DFT results

r2SCAN predicts that Ca3GeN (Pm-3m, cubic) has an electron-phonon coupling constant λ of 0.429 and an electrons' mean free path at 300 K of 3.792 nm.
PBEsol gives Ti (P6/mmm) (+1.5% shear strain between [11-20] and [0001]) an electron-phonon coupling constant λ of 0.474 and an electrons' mean free path at 300 K of 3.170 nm. Measurements on unstrained Ti (P63/mmc) find an electron–phonon coupling constant of 0.38 (empirical, from tunnelling, Tc and specific heat).
PBEsol gives Ca3SiN (Pm-3m, cubic) (remark: doubtful) an electron-phonon coupling constant λ of 0.397.
PBEsol gives Mo (Im-3m) (at 15 GPa) (remark: doubtful) an electron-phonon coupling constant λ of 0.412. When Mo (bcc, Im-3m) is measured, the electron–phonon coupling constant is 0.41 (by McMillan's formula, Coulomb pseudopotential taken as 0.13).
PBEsol predicts that gray antimony (Sb) ((10-10)-plane biaxial strain: -2%) (remark: doubtful) has an electron-phonon coupling constant λ of 0.202 and an electrons' mean free path at 300 K of 24.57 nm.
PBEsol predicts that fcc K has an electron-phonon coupling constant λ of 0.112 and an electrons' mean free path at 300 K of 42.50 nm. In experiments on K (Im-3m), the electron–phonon coupling constant is 0.13 (empirical, from tunnelling, Tc and specific heat).
PBEsol gives fcc Ir (Fm-3m) (+2.25% shear strain between [001] and [110]) an electron-phonon coupling constant λ of 0.404 and an electrons' mean free path at 300 K of 8.976 nm. In the lab, unstrained Ir (Fm-3m) shows an electron–phonon coupling constant of 0.33 (by McMillan's formula, from Tc and Debye temperature, assuming mu* = 0.13).
PBEsol predicts that B2 MgLa (Pm-3m) has an electron-phonon coupling constant λ of 0.514 and an electrons' mean free path at 300 K of 3.773 nm.
PBEsol gives WNbMo2 (Fm-3m) (remark: doubtful) an electron-phonon coupling constant λ of 0.271.
r2SCAN gives AuCu3-type In3Y (pressurized to 6 GPa) an electron-phonon coupling constant λ of 0.419 and an electrons' mean free path at 300 K of 11.72 nm.
PBEsol gives CaF2-type Ga2Pt (remark: doubtful) an electron-phonon coupling constant λ of 0.646.
PBEsol predicts that WC-type NbN ((11-20)-plane biaxial strain: -1%) (remark: doubtful) has an electron-phonon coupling constant λ of 0.106 and an electrons' mean free path at 300 K of 21.01 nm. Experimentally, unstrained NbN (Fm-3m) has an electron–phonon coupling constant of 0.906 (by McMillan's formula).
PBEsol gives AgAl (Pmmn) an electron-phonon coupling constant λ of 0.246 and an electrons' mean free path at 300 K of 21.69 nm.
PBEsol gives C54-TiSi2 (pressurized to 2 GPa) an electron-phonon coupling constant λ of 0.265 and an electrons' mean free path at 300 K of 12.88 nm.
r2SCAN predicts that B2 TiRu has an electron-phonon coupling constant λ of 0.129 and an electrons' mean free path at 300 K of 37.09 nm.
PBEsol predicts that rocksalt TiN (Fm-3m, cubic) (pressurized to 1.5 GPa) has an electron-phonon coupling constant λ of 0.664 and an electrons' mean free path at 300 K of 4.437 nm.